How well do first-principles methods describe layered LiNbO2?

### Volume
| source | value | notes |
|---|---|---|
| measured | 9.66 Å³/atom | diffraction |
| vdW-DF-cx | 9.588 Å³/atom | calculated |
| MACE-MPA-0+D3(BJ) (machine-learned potential) | 9.85 Å³/atom | calculated |
| DFT-LDA | 9.139 Å³/atom | calculated |
| DFT (PBE) | 9.705 Å³/atom | calculated |
| SevenNet-l3i5 (machine-learned potential) | 9.902 Å³/atom | calculated |
| DFT (PBEsol) | 9.402 Å³/atom | calculated |
| r2SCAN+D3(BJ)-ATM | 9.426 Å³/atom | calculated |
| AFQMC on the volume (with the RPA's size correction) | 9.51 Å³/atom | calculated |
| r2SCAN meta-GGA | 9.52 Å³/atom | calculated |
| WC | 9.53 Å³/atom | calculated |
| r2SCAN+D4 | 9.45 Å³/atom | calculated |
| optPBE-vdW | 9.739 Å³/atom | calculated |
| HSE06 hybrid DFT | 9.42 Å³/atom | calculated |
| PET-OMat-S (machine-learned potential) | 9.854 Å³/atom | calculated |

### Lattice constant c
| source | value | notes |
|---|---|---|
| measured | 10.459 Å | diffraction |
| measured | 10.447 Å | hexagonal, X-ray powder diffraction |
| measured | 10.46 Å | experimental value quoted from earlier work |
| DFT (PBE) | 10.52 Å | calculated |
| HSE06 hybrid DFT | 10.41 Å | calculated |
| DFT (PBEsol) | 10.39 Å | calculated |
| r2SCAN meta-GGA | 10.42 Å | calculated |

### Lattice constant a
| source | value | notes |
|---|---|---|
| measured | 2.906 Å | hexagonal, X-ray powder diffraction |
| HSE06 hybrid DFT | 2.889 Å | calculated |
| DFT (PBE) | 2.919 Å | calculated |
| DFT (PBEsol) | 2.891 Å | calculated |
| r2SCAN meta-GGA | 2.903 Å | calculated |